When NbWTi2Si4 (Pmm2) is calculated with HSE06 (remark: doubtful: it includes the strain energy of another functional's geometry), the formation energy is -0.35 eV per atom.
We ran r2SCAN on MoB2 (molybdenum diboride) (I41/amd) and found that its volume is 8.7 Å³ per atom. In experiments on MoB2 (P6/mmm), the volume is 8.36 Å³/atom (diffraction).